DFT results

Compound & Symmetry & System & measured & Theory & Remark & Result \\
\hline
ordered CdS₀.₂Se₀.₈ & R3m & - & - & AM05 & - & calculated band gap 0.55 eV \\
ordered Si₀.₅Ge₀.₅ & R3̄m & +3% biaxial strain parallel to (101̄0) & - & DFT (LDA) & - & energy relative to the unstrained cell 20.84 meV/atom; mean in-plane stress, positive in tension 5.064 GPa \\
Pt & - & - & - & PBEsol+SOC & - & density of states within about 0.2 eV of the Fermi level 1.649 states/eV per atom; mean Fermi velocity 3.877 10⁵ m/s \\
Sn5Ge3 & P-43m & - & - & DFT-r2SCAN & - & Poisson's ratio (Hill average) 0.241; Vickers hardness (empirical estimate) 4.792 GPa; longitudinal speed of sound in a polycrystal 4.099 km/s; transverse speed of sound in a polycrystal 2.394 km/s; elastic Debye temperature 253.2 K \\
BaPbTi₂O₆ & Pmm2 & uniaxial strain ε = -2% along [001] & - & DFT-PBEsol & doubtful & mean electron effective mass 0.67 electron masses \\
NaCu₃Ru₂S₆ & C2/m & - & - & PET-OMat-S (machine-learned potential) & - & formation energy -0.27 eV per atom \\
zinkosite (ZnSO₄) & - & - & volume = 11.48 Å³/atom (diffraction) & DFT-PBE & - & volume 12.0 Å³ per atom \\
BC8 Sn & - & - & Sn (I41/amd): volume = 27.06 Å³/atom (298 K, diffraction) & DFT-r2SCAN & - & volume 32.2 Å³ per atom \\